Simulation summary

| compound | symmetry | case | experiment | theory | remark | cell volume per atom [Å3/atom] |
|---|---|---|---|---|---|---|
| PdBeF6 | R-3, rhombohedral | biaxially strained by -1.2% in the (0001) plane | - | SevenNet-l3i5 (machine-learned potential) | - | 10.3 |
| L10 FeNi | P4/mmm, tetragonal | under 1.5 GPa | FeNi (P4/mmm) at ambient pressure: volume = 11.49 Å³/atom (diffraction) | MACE-MPA-0 (machine-learned potential) | - | 11.3 |
| OsGe | P213 | - | - | PBEsol | - | 14.5 |
| Ti2SrBaO6 | Cm, monoclinic | under uniaxial strain of -0.5% in the [010] direction | - | PBEsol | - | 12.3 |
| In2AsSb | P-4m2, tetragonal | under 3 GPa | - | r2SCAN | - | 30.1 |
| NiAs-type RhTe | - | - | volume = 19.51 Å³/atom (diffraction) | MACE-MPA-0 (machine-learned potential) | - | 20.6 |
| rock-salt VC | Fm-3m | -1% biaxial strain in the (001) plane | unstrained VC (Fm-3m): volume = 9.14 Å³/atom (diffraction) | GFN1-xTB (tight binding) | - | 8.7 |
| SnNbSSe3 | P3m1, trigonal | - | - | rev-vdW-DF2 | - | 22.7 |
| Al4Ga3PAs6 | Cm, monoclinic | biaxially strained by -1% in the (100) plane | - | PET-MAD-S 1.6 (machine-learned potential) | - | 22.2 |
| TaYP2Cl2 | P-6m2, hexagonal | - | - | rev-vdW-DF2 | - | 20.6 |
| Zn2Mg2TeSe3 | R3m, rhombohedral | - | - | PBEsol | - | 25.7 |
| In3SbS2Se4 | Cm | - | - | PET-MAD-S 1.6+D3(BJ) (machine-learned potential) | - | 25.3 |
| Al2SrB2O7 | R32, rhombohedral | - | volume = 13.84 Å³/atom (diffraction) | MACE-MPA-0 (machine-learned potential) | - | 14.3 |
| fluorite-type NiSi2 | - | under uniaxial strain of -1.6% in the [001] direction | unstrained NiSi2 (Fm-3m): volume = 13.17 Å³/atom (diffraction) | LDA | - | 12.8 |
| beta-GaInO3 | - | - | GaInO3 (P63/mmc): volume = 11.42 Å³/atom (diffraction) | PBEsol | - | 12.4 |
| AlInO3 | R3, rhombohedral | - | - | PBE | - | 11.2 |
| VNbTi2N4 | C2/m, monoclinic | biaxially strained by +1.6% in the (100) plane | - | PBEsol | - | 9.6 |
| zinc-blende GaAs | - | biaxially strained by -2% in the (110) plane | unstrained GaAs (F-43m): volume = 22.59 Å³/atom (diffraction) | MACE-MPA-0 (machine-learned potential) | - | 23.0 |
| wurtzite MgTe | P6_3mc, hexagonal | biaxially strained by +1.5% in the (0001) plane | unstrained MgTe (P63mc): volume = 33.00 Å³/atom (diffraction) | MACE-MPA-0+D3(BJ) (machine-learned potential) | - | 33.6 |
| Re2S3Se | R3m, rhombohedral | - | - | PBE+D3(BJ) | - | 17.5 |
| Ge9Si5 | R3m, rhombohedral | biaxially strained by +1.6% in the (0001) plane | - | PBEsol | - | 22.2 |
| CrBaSb2 | I4/mmm, tetragonal | under 4 GPa | - | PBE | - | 27.8 |
| CrZrN2 | P-3m1, trigonal | - | - | PBEsol | not the ground state | 10.4 |
| Co3FeS8 | R-3, rhombohedral | biaxially strained by +1% in the (0001) plane | - | PET-OMat-S (machine-learned potential) | - | 13.9 |